DFT results

[SevenNet-0 (machine-learned potential)] hafnium(IV) oxide [Pbcn, orthorhombic], -0.75% uniaxial strain parallel to [001]: average volume per atom = 12.4 Å^3/atom [experiment: unstrained HfO2 (P21/c): volume = 11.53 Å³/atom (diffraction)]
[DFT (PBEsol)] CeLaCd₃Pb₃ [P4̄m2, tetragonal], -1.2% isotropic strain within the (100) plane: average volume per atom = 25.7 Å^3/atom
[PET-OMat-S (machine-learned potential)] ordered Zn₀.₅Cd₀.₅Te [P4̄m2, tetragonal], -3% uniaxial strain parallel to [110]: average volume per atom = 32.6 Å^3/atom
[DFT (LDA)] xenon(II) fluoride [I4/mmm, tetragonal], +1.5% uniaxial strain parallel to [001]: average volume per atom = 18.5 Å^3/atom
[EAM (force field)] ZrPt₄Au₄ [I4/mmm, tetragonal]: average volume per atom = 17.0 Å^3/atom
[DFT (r2SCAN)] Ir4NiCu [P3m1]: average volume per atom = 13.4 Å^3/atom
[MEAM (force field)] CoPt₂ [I4/mmm, tetragonal], +1% isotropic strain within the (001) plane: average volume per atom = 14.1 Å^3/atom
[DFT (PBEsol)] Sr₂Al₂O₅ [P4/mmm, tetragonal]: average volume per atom = 11.9 Å^3/atom
[hybrid DFT (HSE06)] Ir₄Pt₆Ni₂CuAu₃ [P1, triclinic], P = 3 GPa: average volume per atom = 14.4 Å^3/atom
[DFT (PBEsol)] MnCo₃Pt₂Ni₂ [P4̄m2, tetragonal], P = 16 GPa: average volume per atom = 11.2 Å^3/atom
[SevenNet-0 (machine-learned potential)] K3TaSeTe3 [R3m]: average volume per atom = 37.8 Å^3/atom
[DFT (PBEsol)] Pt₃Si [Pm3̄m, cubic]: average volume per atom = 14.4 Å^3/atom